C6H5ClN4 (P21/c): theory against experiment

Volume: calculated: r²SCAN+rVV10 10.35 Å³/atom | measured: 10.77 Å³/atom (100 K, diffraction); 11.13 Å³/atom (100 K, diffraction)